Crystal & Symmetry & System & Functional & Remark & Result & experiment \\
\hline
monoclinic Zr$_2$Nb$_3$Te$_4$ & Cm, monoclinic & - & PBEsol & - & formation energy -0.65 eV per atom & - \\
tetragonal InBiNb$_2$O$_8$ & I$\bar{4}$, tetragonal & - & r2SCAN & - & formation energy -2.39 eV per atom & - \\
NbRu5Al4 & P4/mmm & - & PET-OMAD-S (machine-learned potential) & - & shear modulus (Hill average) 107.6 GPa; Young's modulus (Hill average) 275.7 GPa; elastic constant C11 342.2 GPa; elastic constant C12 148.7 GPa; elastic constant C13 140.6 GPa; elastic constant C33 344.2 GPa & - \\
triclinic C$_{18}$H$_{12}$Br$_4$ & P$\bar{1}$, triclinic & at 4 GPa & BEEF-vdW & - & volume 11.1 Å³ per atom & - \\
monoclinic TeSe$_3$O$_8$ & Pm, monoclinic & -1% axial strain in the [010] direction & HSE06+D3(BJ) & - & computed smallest direct gap 4.804 eV; median energy of the optical transitions 8.142 eV & - \\
trigonal FePtF$_6$ & P$\bar{3}$1c, trigonal & antiferromagnetic order between adjacent (0001) planes & mBEEF & doubtful: it includes the strain energy of another functional's geometry & energy relative to the ferromagnetic start 193.1 meV per Fe atom & - \\
orthorhombic Ta$_3$BC$_3$ & Imm2, orthorhombic & - & PET-OMat-S (machine-learned potential) & without LO-TO splitting & highest zone-center phonon 744 cm⁻¹ & - \\
tetragonal CaLaSe$_2$ & P4/mmm, tetragonal & ε$_{biax}$ = -1.5% in the (001) plane & HSEsol+SOC & - & volume 25.8 Å³ per atom & - \\
monoclinic PdAuIn$_3$ & P2/m, monoclinic & - & PBEsol & - & volume 20.7 Å³ per atom & - \\
monoclinic Sr$_2$CdGeN & P2$_1$/m, monoclinic & (001) biaxial strain, ε$_∥$ = -3%, ε$_⊥$ = 0 & HSE06 & - & density of states within about 0.2 eV of the Fermi level 0.321 states/eV per atom; mean in-plane stress, positive in tension -4.091 GPa & - \\
monoclinic CsNaZnS$_2$ & C2/c, monoclinic & +3% axial strain in the [100] direction & PBEsol & - & volume 25.9 Å³ per atom & - \\
monoclinic ZrTiVTe$_6$ & Cm, monoclinic & - & LDA & not the ground state & magnetic moment 0.18 μB per atom & - \\
tetragonal UCu$_2$Si$_2$ & I4/mmm, tetragonal & - & r2SCAN & - & volume 15.8 Å³ per atom & volume 15.75 Å³/atom (diffraction) \\
trigonal TaMoCN & P3m1, trigonal & ε$_{biax}$ = -0.5% in the (0001) plane & SevenNet-0 (machine-learned potential) & - & energy relative to the unstrained cell 0.749 meV/atom; mean in-plane stress, positive in tension -2.248 GPa & - \\
Te4As3PS2 & Cm & - & LDA & - & volume 24.0 Å³ per atom & - \\
GdScCu4 & P21/m & - & SevenNet-l3i5 (machine-learned potential) & - & bulk modulus 89 GPa & - \\
orthorhombic Ru$_6$Ga$_5$P & Immm, orthorhombic & - & HSE06 & - & computed band gap 0.00 eV & - \\
tetragonal Zr$_2$AgNi$_3$In$_2$ & P$\bar{4}$m2, tetragonal & +1.5% axial strain in the [001] direction & SOGGA11 & - & volume 17.5 Å³ per atom & - \\
tetragonal Pt$_3$Ni$_5$ & P4/mmm, tetragonal & - & WC & - & density of states within about 0.2 eV of the Fermi level 1.568 states/eV per atom; spin polarisation near the Fermi level -58.35 %; largest spin moment on one atom 0.705 μB; magnetocrystalline anisotropy (positive for an easy axis) 0.351 meV/atom; magnetocrystalline anisotropy per volume (positive for an easy axis) 4.588 MJ/m³; orbital moment of the most magnetic element 0.038 μB & - \\
hexagonal TaCuSi & P6$_3$/mmc, hexagonal & - & HSE12s & - & density of states within about 0.2 eV of the Fermi level 0.224 states/eV per atom; shear modulus (Hill average) 103.3 GPa; Young's modulus (Hill average) 264.7 GPa; elastic constant C11 344.5 GPa; elastic constant C12 148.6 GPa; elastic constant C13 148.8 GPa & - \\
scheelite SrWO$_4$ & I4$_1$/a, tetragonal & +3% axial strain in the [110] direction & PBEsol & - & volume 14.6 Å³ per atom & - \\
trigonal Ag$_4$Cu$_5$Al$_3$ & P3m1, trigonal & - & AM05 & - & density of states within about 0.4 eV of the Fermi level 0.262 states/eV per atom & - \\
rhombohedral LiRuS$_3$ & R$\bar{3}$, rhombohedral & - & PBEsol & - & volume 16.5 Å³ per atom & - \\
rhombohedral YOI & R$\bar{3}$m, rhombohedral & ε$_{biax}$ = -2.4% in the (0001) plane & rev-vdW-DF2 & - & electron effective mass 1.26 electron masses & - \\
ScAgIn2 & Pm-3m & - & MACE-MPA-0 (machine-learned potential) & - & formation energy -0.21 eV per atom & - \\
rhombohedral MgAl$_2$O$_4$ & R3m, rhombohedral & uniaxial [11$\bar{2}$0] strain of -3.6%, laterally clamped & LDA & - & computed band gap 4.76 eV & - \\
monoclinic HgInSb & C2/m, monoclinic & - & HSE06 & - & density of states within about 0.2 eV of the Fermi level 0.292 states/eV per atom & - \\
tetragonal Hf$_4$CN & I4$_1$md, tetragonal & - & r2SCAN & - & density of states within about 0.4 eV of the Fermi level 0.429 states/eV per atom & - \\
hexagonal Pt$_2$Al$_3$ & P6$_3$/mmc, hexagonal & - & LAK & - & volume 17.3 Å³ per atom & - \\
hexagonal ZrO & P-62m & at 10 GPa & PBEsol & - & density of states within about 0.2 eV of the Fermi level 0.044 states/eV per atom & - \\
hexagonal TiAlB$_4$ & P6/mmm, hexagonal & ε$_{biax}$ = -3% in the (11$\bar{2}$0) plane & rMS-RPBEl & - & density of states within about 0.4 eV of the Fermi level 0.187 states/eV per atom & - \\
hexagonal VO & P$\bar{6}$2m, hexagonal & - & r2SCAN & doubtful: the run may have ended in a false, metastable or unconverged electronic or spin state & density of states within about 0.2 eV of the Fermi level 0.741 states/eV per atom; spin polarisation near the Fermi level 83.95 %; largest spin moment on one atom 1.054 μB & - \\